Calculated properties

A nanosheet of trigonal Sn2GeSe6 in P-31m (layer count 1) was studied in PBEsol+D3, where its VBM depth below vacuum equals 5.7 eV.

Within LDA, tetragonal NbW2Mo2 in I4mm is found to have a D(E) averaged from about 0.4 eV below to about 0.4 eV above EF of 0.462 states/eV per atom.

A Vac_O^{0} center (site 1 of 2) in rhombohedral Li2TaNbO6 in R3 (40-atom host supercell) was studied in PBE, where its average outward movement of the atoms coordinating the defect site equals 0.061 Å and its maximum host-atom displacement equals 0.149 Å.

A Vac_Zr^{0} center in tetragonal HfZr2TiO8 in P-42m (pure-element reservoirs, 24-atom supercell) was studied in SevenNet-l3i5 (machine-learned potential), where its formation energy E_f equals 15.7 eV.

cubic LiMgPdHg(110) in F-43m (6.9-Å-thick slab) was studied in PBE, where its surface energy per unit area equals 0.8 J m-2.

orthorhombic CoNiGeSi(010) in Pmc21 (11.8-Å-thick slab) was studied in PBE, where its mean nearest-neighbor separation equals 2.290 Å, its slab thickness d between the centres of the outermost atoms equals 10.46 Å and its min. internuclear distance equals 2.240 Å.

A neutral S vacancy (site 4 of 4) in W3MoS8 in P-6m2 (48-atom cell) was studied in HSE06@PBE, where its calculated largest Eg near the Fermi energy equals 0.933 eV and its calculated energy separation between the highest filled and lowest empty states equals 0.933 eV. Experimentally, Mo0.25W0.75S2 (alloy, P63/mmc) has a band gap of 2.27 eV (1 layer, 300 K, scanning tunnelling spectroscopy).

A nanosheet of tetragonal GeS2 in P42/nmc (2-layer-thick film) was studied in HSE06@PBE, where its calculated E_gap equals 2.4 eV. When bulk GeS2 (amorphous, glass) is measured, the optical gap is 3.2 eV (approximate).

orthorhombic SnGeO4(100) in Pmn21 (6.1-Å-thick slab) was studied in PBE (remark: doubtful: it includes the strain energy of another functional's geometry), where its surface energy per unit area equals 1.1 J m-2.

orthorhombic Pb4SnSeTe4 in Imm2 was studied in PBE, where its lattice constant a equals 4.569 Å, its lattice parameter b equals 6.475 Å, its c equals 22.95 Å, its density ρ equals 7.518 g/cm^3, its mean nearest-neighbor separation equals 3.167 Å and its min. internuclear distance equals 3.068 Å.

Within PBEsol, orthorhombic Ba2TeS5 in Cmm2 is found to have a density ρ of 4.731 g/cm^3, a mean nearest-neighbor separation of 2.506 Å, a lattice constant a of 9.873 Å, a lattice parameter b of 10.01 Å, a c of 3.995 Å and an average distance from Te to its 2 nearest neighbors of 2.443 Å.

Within r2SCAN, the (11-20) surface of Na2PdC2 in P-3m1 (8.9 Å film) is found to have a mean nearest-neighbor separation of 1.895 Å, a slab thickness d between the centres of the outermost atoms of 6.452 Å and a min. internuclear distance of 1.263 Å.